First-principles data

Formula, Space group, System, expt., Method, Remark, Result
cubic perovskite CaMnO3, -, -, CaMnO3 (Pnma): formation enthalpy -1238 kJ/mol (powder), SCAN+rVV10, not the ground state, formation energy -2.71 eV/atom
Sc2CoSiGe, "C2/m, No. 12", -, -, LDA, -, density of states within about 0.2 eV of the Fermi level 0.651 states/eV per atom
Ir3RuO8, "R-3, No. 148", -, -, r2SCAN, -, lattice constant a 6.911 Å; lattice constant c 8.466 Å; density 11.46 g/cm³; mean distance to the nearest neighbour 1.992 Å
ZrCoSi, Pnma, +1.2% biaxial strain in the (010) plane, -, rev-vdW-DF2, -, density of states within about 0.4 eV of the Fermi level 0.720 states/eV per atom
Ni3InSnS2, "R-3m, No. 166", "ε_biax = +1.5% in the (0001) plane, all other strains zero", -, r2SCAN, -, mean distance to the nearest neighbour 2.330 Å; shortest distance from In to its first shell of neighbours 2.728 Å; longest distance from In to its first shell of neighbours 2.728 Å
Sm2CrMoO8, I-4m2, +1.5% uniaxial strain along [001], -, PBEsol+DMFT, -, largest lasting moment of a d shell in the paramagnet 1.734 μB; largest instantaneous moment of a d shell 2.178 μB
Ti4B2SnPb, P2/m, -, -, PBEsol+DMFT, -, largest lasting moment of a d shell in the paramagnet 0.045 μB; largest instantaneous moment of a d shell 1.578 μB; mass enhancement of the quasiparticles 1.121
MoMn2Al5, "I4/mmm, No. 139", -1.5% uniaxial deformation along [100], -, r2SCAN, -, magnetic moment 0.63 μB/atom
Pb3Mg2Se5, "R-3m, No. 166", -, -, LDA, -, theoretical band gap 0.37 eV
CrFe2AuN, "P4/mmm, No. 123", -, -, mBEEF, -, magnetic moment 1.77 μB/atom
In4AsPSb2, "I-4, No. 82", strained +0.75% in shear between [001] and [110], -, HSE06, -, mean distance to the nearest neighbour 2.648 Å; shortest distance from P to its first shell of neighbours 2.578 Å; longest distance from P to its first shell of neighbours 2.585 Å
Co2Ag3, "R-3m, No. 166", -, -, PBEsol, -, density of states within about 0.2 eV of the Fermi level 1.034 states/eV per atom; spin polarisation near the Fermi level -71.92 %; largest spin moment on one atom 1.730 μB
gamma-MoNi3, -, (010)-plane biaxial strain: +2.4%, unstrained MoNi3 (Pmmn): volume 11.90 Å³/atom (diffraction), LDA, -, volume 11.5 Å³/atom
NbNi3Si2, C2/m, -, -, PBEsol, -, density of states within about 0.4 eV of the Fermi level 0.645 states/eV per atom
C6H3F3, C2/c, at 1.5 GPa, -, r²SCAN+D3(BJ), -, theoretical smallest direct gap 4.677 eV
CoNi4, "R-3m, No. 166", +2.4% uniaxial deformation along [0001], -, r²SCAN-L, -, density of states within about 0.2 eV of the Fermi level 1.208 states/eV per atom; spin polarisation near the Fermi level -74.37 %; largest spin moment on one atom 1.751 μB
Cs2TiF2I4, C2/m, on the lattice of Cs2TiF2Br4, -, PBEsol, -, median energy of the optical transitions 2.865 eV
Ga4GeSb2Se, "I-42m, No. 121", -, -, PBEsol, without LO-TO splitting, highest zone-center phonon 258 cm-1
perovskite KZnF3, "Pm-3m, No. 221", -, -, HSE06, -, theoretical smallest direct gap 8.023 eV
Sc4RuCo3, P4/mmm, -, -, HSE06, doubtful: it includes the strain energy of another functional's geometry, formation energy -0.35 eV/atom
C7H7NO2S4, "P21/c, No. 14", under 3 GPa, -, r²SCAN+D4, doubtful, hole mass (harmonic mean over directions) 4.219 m_e
Ba3PdO4, "R-3c, No. 167", -, -, r2SCAN, -, density of states within about 0.4 eV of the Fermi level 0.688 states/eV per atom
MoSbF6, "P3, No. 143", -, -, HSE06, not the ground state, theoretical band gap 3.48 eV
Ba2Cu2PAs, "P-6m2, No. 187", (10-10)-plane biaxial strain: +3%, -, PET-OMAD-S (machine-learned potential), -, volume 24.5 Å³/atom
Y3CuAg2Sn3, "P-62m, No. 189", -, -, PET-MAD-S 1.6 (machine-learned potential), without LO-TO splitting, highest zone-center phonon 165 cm-1
HfZrTi2Pd4Cu4Ga4, "I-42m, No. 121", under 7.5 GPa, -, LDA, -, density of states within about 0.4 eV of the Fermi level 0.416 states/eV per atom
Ta2WGe2, P4/mbm, -1.5% biaxial strain in the (001) plane, -, r²SCAN+SOC, -, volume 15.8 Å³/atom
LaAuCu2, "R3m, No. 160", -, -, BLYP, -, formation energy -0.42 eV/atom
C12H6Te6, "C2/c, No. 15", -, -, r²SCAN+D3(BJ), doubtful, lattice constant b 9.124 Å
MgNi2, Pnma, -, -, MACE-MPA-0 (machine-learned potential), -, bulk modulus 110 GPa
MgZnHg2Te4, "I-42m, No. 121", -, -, PET-MAD-S 1.6+D3(BJ) (machine-learned potential), -, elastic constant C44 22.54 GPa; Poisson's ratio (Hill average) 0.341; longitudinal speed of sound in a polycrystal 3.142 km/s; transverse speed of sound in a polycrystal 1.543 km/s; elastic Debye temperature 161.5 K
Ba3FeSn2O9, "P-3m1, No. 164", under 2.5 GPa, -, r2SCAN, -, density of states within about 0.4 eV of the Fermi level 0.103 states/eV per atom; spin polarisation near the Fermi level 91.30 %; largest spin moment on one atom 3.499 μB